DFT results

MnBi2S4 (R-3m), sheet, 2 layers
functional: DFT (LDA)
total magnetic moment per atom: 0.71 μB/atom

WMoS$_{4}$ (Pmma), 2D form, 3 layers
functional: PBE0@PBE
theoretical energy gap: 2.21 eV
lab value: WMoS4 (alloy, P63/mmc): optical gap 1.87 eV (1 layer, reflectance contrast at room temperature)

PtAuIn$_{4}$ (R-3m)
functional: DFT-PBE
B$_{0}$: 69 GPa

MgScAlO$_{4}$ (R3m)
functional: revPBE
theoretical energy gap: 4.32 eV

(1 0 0)-oriented NbTiO$_{4}$ surface (Cmmm), 9.9 Å film
functional: DFT-PBEsol
vacuum work function: 4.80 eV

Ga$_{2}$AlInAs$_{2}$Sb$_{2}$ (Pm)
functional: PBE+D3
average volume per atom: 27.9 Å^3/atom

Sc$_{5}$Al$_{3}$N$_{8}$ (P-6m2), carbon substituting for nitrogen (CN) (site 1 of 5), 4.17% C
functional: DFT-PBEsol
theoretical width of the largest electronic gap close to E$_{F}$: 1.030 eV
theoretical occupied-unoccupied gap: 0.000 eV

BaTaO$_{3}$ (Pm-3m)
functional: PBEsol+SOC
DOS near E$_{F}$ (about ±0.4 eV): 0.231 states/eV per atom

TiTaRu2 (P4/mmm), (110) surface, 4.4 Å film
functional: DFT-PBE
DOS near E$_{F}$ (about ±0.2 eV): 0.794 states/eV per atom

(1 0 0)-oriented CoNiB$_{2}$ surface (P2$_{1}$/m), 7.4 Å film
functional: DFT-PBE
DOS near E$_{F}$ (about ±0.2 eV): 0.706 states/eV per atom

α-CaH$_{2}$, neutral calcium-site vacancy (VCa), 24-atom cell, Ca-rich
functional: DFT (r2SCAN)
formation enthalpy: 4.10 eV

Ga5InAs6 (P3m1), neutral In-on-Ga antisite (site 3 of 5), 36-atom cell, from the pure elements
functional: PET-OMat-S (machine-learned potential)
formation enthalpy: 0.28 eV